DFT results

PBE+D3(BJ) run on 2H-PbI₂ finished: cell volume per atom = 42 Å3/atom; vs experiment: volume = 41.79 Å³/atom (diffraction)
r²SCAN run on Ga₄AsPSb₂ (Pm, no. 6) finished: cell volume per atom = 25 Å3/atom
SevenNet-l3i5 (machine-learned potential) run on RuCoSi₂Sb₂ (R3m, no. 160) finished: cell volume per atom = 17 Å3/atom
GGA-PBEsol run on Mg4Se3Te (Cm) finished: cell volume per atom = 28 Å3/atom
r²SCAN run on KLaZr₂O₆ (I4̄2m, no. 121) finished: cell volume per atom = 14 Å3/atom
PET-OMat-S+D3(BJ) (machine-learned potential) run on SO₆I₂ (C2/c, no. 15) finished: cell volume per atom = 17 Å3/atom
GGA-PBE run on YMn6Sn6 (P6/mmm) finished: cell volume per atom = 18 Å3/atom
GGA-PBEsol run on ZnCd₃ (Immm, no. 71) finished: cell volume per atom = 20 Å3/atom
GGA-PBE run on W₃MoO₁₂ (P4mm, no. 99) finished: cell volume per atom = 14 Å3/atom
MACE-MPA-0 (machine-learned potential) run on SnSi₂O₆ (C2, no. 5) finished: cell volume per atom = 15 Å3/atom
SevenNet-0 (machine-learned potential) run on NaLiTaNbO₆ (R3, no. 146) finished: cell volume per atom = 12 Å3/atom
MACE-MPA-0 (machine-learned potential) run on alpha-Zr (P6₃/mmc, no. 194) finished: cell volume per atom = 23 Å3/atom; vs experiment: volume = 23.28 Å³/atom (diffraction)